Calculated properties

Q: What does MACE-MPA-0 (machine-learned potential) give for ScRu2P2 in I4/mmm?
A: The frequency of the lowest Γ-point optical mode (negative values denote imaginary frequencies) is 94.09 cm-1.

Task: estimate the WC result for CaYS2 in P4/mmm.
Answer: volume 21.1 Å3/atom

Task: estimate the rigid-ion Morse (force field) result for magnesium orthogermanate (Mg2GeO4) in Imma (pressure: 8 GPa).
Answer: volume 10.1 Å3/atom
In the lab, Mg2GeO4 (Fd-3m) at ambient pressure shows a volume of 10.01 Å³/atom (diffraction).

Task: estimate the DFT (r2SCAN) result for RbMgTeI in P3m1.
Answer: computed smallest direct gap 3.063 eV

Task: estimate the hybrid DFT (HSE06) result for ordered Cd0.4Zn0.6Te in I-4m2 (shear strain of +1.2% between the [100] and [001] directions).
Answer: frequency of the lowest Γ-point optical mode (negative values denote imaginary frequencies) 33.94 cm-1

Task: estimate the r²SCAN+D3(BJ)-ATM result for Zn6TiO8 in Fm-3m (+0.75% strain applied along the [111] axis).
Answer: computed bandgap energy 2.13 eV

Task: estimate the DFT (PBEsol) result for AgAuZnCl4 in I-4.
Answer: directionally averaged hole effective mass (harmonic mean) 1.153 m₀ and highest Gamma-point phonon wavenumber of the calculated cell 284.6 cm-1

Task: estimate the hybrid DFT (HSE06) result for ordered VSi0.5Ge0.5 in P21.
Answer: computed bandgap energy 0.00 eV

Task: estimate the PET-OMAD-S (machine-learned potential) result for ordered In0.5Al0.5As0.25Sb0.75 in P-4m2.
Answer: isotropic shear modulus μ (Hill approximation) 23.19 GPa, E_VRH 60.05 GPa, elastic stiffness constant C11 84.59 GPa, elastic stiffness constant C12 23.71 GPa, elastic stiffness constant C13 38.83 GPa and elastic stiffness constant C33 66.56 GPa

Q: What does DFT (PBEsol) give for ZnIn2SeS3 in Cm?
A: The average electron effective mass is 0.15 m₀.

Task: estimate the DFT (PBEsol) result for Ba4Tl3InBi3As in Cm (remark: doubtful).
Answer: mean clamped-ion dielectric constant 16.39 and static refractive index n(0) averaged over directions 4.048

Task: estimate the r²SCAN+SOC result for LaRu2Si2N in I4/mmm (-3% strain applied along the [110] axis).
Answer: mean density of states in a window of roughly ±0.2 eV centred on E_F 0.291 states/eV per atom, energy relative to the unstrained structure 9.343 meV/atom and applied uniaxial stress (σ > 0 for tension) -6.467 GPa

Task: estimate the PET-OMat-S (machine-learned potential) result for LuInW2O8 in P-3m1.
Answer: elastic stiffness constant C44 8.58 GPa, Voigt-Reuss-Hill Poisson ratio ν_VRH 0.304, isotropic aggregate V_P 2.954 km/s, polycrystalline transverse sound velocity 1.569 km/s and θ_D from elastic constants 192.8 K

Q: What does DFT (PBEsol) give for WMnFeAl in F-43m?
A: The bulk modulus B_0 is 265 GPa.

Q: What does r²SCAN+rVV10 give for tin monoxide (SnO) in Pmn21 ((001) biaxial strain, ε = +2%)?
A: The frequency of the lowest Γ-point optical mode (negative values denote imaginary frequencies) is 103.7 cm-1.

Task: estimate the PET-OMat-S (machine-learned potential) result for ZnAlPSe in R3m (remark: without LO-TO splitting).
Answer: highest optical phonon frequency at Γ 420 cm-1

Q: What does DFT (PBEsol) give for ordered PtAl0.25Ga0.75Ge in P-43m?
A: The frequency of the lowest Γ-point optical mode (negative values denote imaginary frequencies) is 81.34 cm-1.

Q: What does DFT (LDA) give for CuAgZnGeS4 in I-4?
A: The isotropic shear modulus μ (Hill approximation) is 29.97 GPa, the E_VRH is 80.49 GPa, the elastic stiffness constant C11 is 108.8 GPa, the elastic stiffness constant C12 is 71.92 GPa and the elastic stiffness constant C13 is 73.28 GPa.

Q: What does DFT (PBEsol) give for MgZnSnO4 in Imma (remark: without LO-TO splitting)?
A: The highest optical phonon frequency at Γ is 628 cm-1.

Q: What does DFT (PBEsol) give for ordered Sn0.5Si0.5C3 in P3m1?
A: The volume is 9.2 Å3/atom.

Q: What does DFT (r2SCAN) give for CaLaAgCu in F-43m?
A: The elastic stiffness constant C44 is 22.90 GPa, the Voigt-Reuss-Hill Poisson ratio ν_VRH is 0.318, the isotropic aggregate V_P is 3.712 km/s, the polycrystalline transverse sound velocity is 1.918 km/s and the θ_D from elastic constants is 219.1 K.

Task: estimate the DFT (LDA) result for ordered Mg0.25Cd0.5Zn0.25Te in Cm.
Answer: volume 31.0 Å3/atom

Q: What does DFT (r2SCAN) give for Ti2NbMo3N6 in R3?
A: The a is 4.960 angstrom, the lattice constant c is 16.88 angstrom, the mass density is 7.767 g/cm3 and the avg. NN distance r_NN is 2.144 angstrom.

Task: estimate the hybrid DFT (HSE06) result for MgAlIn2 in I-4m2 ((001) biaxial strain, ε = +3%).
Answer: computed bandgap energy 0.00 eV